MoP in P-6m2, +1.2% shear strain between [11-20] and [0001] by PBEsol => density of electronic states g(E) within roughly 0.2 eV on either side of the Fermi level 0.387 states/eV per atom, Fermi-surface average of v_F 6.274 10⁵ m/s, E_strained − E_unstrained 1.146 meV per atom, tangential stress 2.182 GPa
ZnN2F2 in C2/m by PBEsol+D3 (remark: doubtful: the cell isn't fully relaxed) => CBM effective mass 0.79 m_e
L12 TiPd3 in Pm-3m, +2% isotropic strain within the (001) plane by PBEsol (remark: without LO-TO splitting) => highest-frequency Γ mode without LO–TO splitting 217 cm-1
PbCd2Se3 in P3m1 by PBEsol => calculated E_g (direct) 0.974 eV
SrHgSi in P6_3/mmc, +2.4% strain along the [0001] axis, no transverse cell relaxation by r²SCAN => average nearest-neighbor distance 2.883 Å, minimum distance from Hg to its nearest neighbors 2.591 Å, longest Hg–X distance (X = first-shell neighbor) 2.591 Å
CuAl4 in P-6m2 by r²SCAN => average volume per atom 14.9 Å^3/atom
BaZnOS in P3m1 by r²SCAN => wavenumber of the lowest-lying optical phonon at the Brillouin zone centre (negative if imaginary) 81.26 cm-1, isotropic average of the lattice thermal conductivity tensor at 300 K 3.543 W/(m·K), phonon thermal conductivity perpendicular to the c-axis at 300 K 3.683 W/(m·K), c-axis lattice thermal conductivity at 300 K 3.262 W/(m·K), isotopically pure lattice thermal conductivity κ_pure at 300 K, averaged over x, y and z 3.562 W/(m·K)
SnPb4Ge5 in R3m by r²SCAN => formation energy from the elements 0.19 eV/atom
Cs2ZnF5 in P4/mmm, +2% biaxial strain in the (001) plane by MACE-MPA-0 (machine-learned potential) => wavenumber of the lowest-lying optical phonon at the Brillouin zone centre (negative if imaginary) -64.01 cm-1
Ag4OSe in P4mm by r²SCAN => formation energy from the elements -0.05 eV/atom
Ag2SrI4 in C2/m by SCAN => CBM effective mass 0.30 m_e
α-TiAu, +3.38% shear deformation between [110] and [001] by PBEsol+DMFT => maximum long-time d-shell magnetic moment in the paramagnetic phase 0.129 μ_B, largest unscreened (instantaneous) d-shell local moment 1.657 μ_B, mass enhancement factor 1.151
AgCu2Sn in Amm2 by r²SCAN => average volume per atom 15.8 Å^3/atom
RbRhO2 in R-3m by LDA (remark: doubtful) => CBM effective mass 0.98 m_e
AgMnInTe3 in P1 by r²SCAN (remark: doubtful) => hole effective mass m_h* harmonically averaged over directions 0.726 m_e
Ga3AlAsSb2P in Pm by PET-OMAD-S (machine-learned potential) => formation energy from the elements -0.24 eV/atom
PbCd2SeTe2 in Cm, +1.5% uniaxial strain along [010] by LDA => E_strained − E_unstrained 0.694 meV per atom, longitudinal stress in uniaxial tension (+) or compression (−) 0.466 GPa
h-BN in P63/mmc by GFN1-xTB (tight binding) => average volume per atom 9.3 Å^3/atom; vs observed: volume 9.04 Å³/atom (diffraction)
TiRh2 in Cmmm, (001)-plane biaxial strain: +1%, cell clamped out of plane by PBEsol (remark: without LO-TO splitting) => highest-frequency Γ mode without LO–TO splitting 269 cm-1
MgLaCu2 in Fm-3m, +1.2% isotropic strain within the (111) plane by optB88-vdW (remark: doubtful) => E_strained − E_unstrained 0.219 meV per atom
SeOF2 in Pca2_1 by rVV10 (remark: without LO-TO splitting) => highest-frequency Γ mode without LO–TO splitting 873 cm-1
AuSn in I4/mmm by HSE06 (remark: doubtful: it includes the strain energy of another functional's geometry) => formation energy from the elements -0.02 eV/atom; vs observed: AuSn (hexagonal, P63/mmc): formation enthalpy -30.5 kJ/mol (298 K)
RuCu2 in Cmcm by r²SCAN+SOC => formation energy from the elements 0.27 eV/atom
ZnZr3 in P63/mmc by r²SCAN (remark: doubtful) => phonon-limited basal-plane resistivity at 300 K 121.0 μΩ-cm, phonon-limited resistivity along the c axis at 300 K 137.8 μΩ-cm, λ_ep 1.243, electron mean free path λ (300 K) 1.014 nm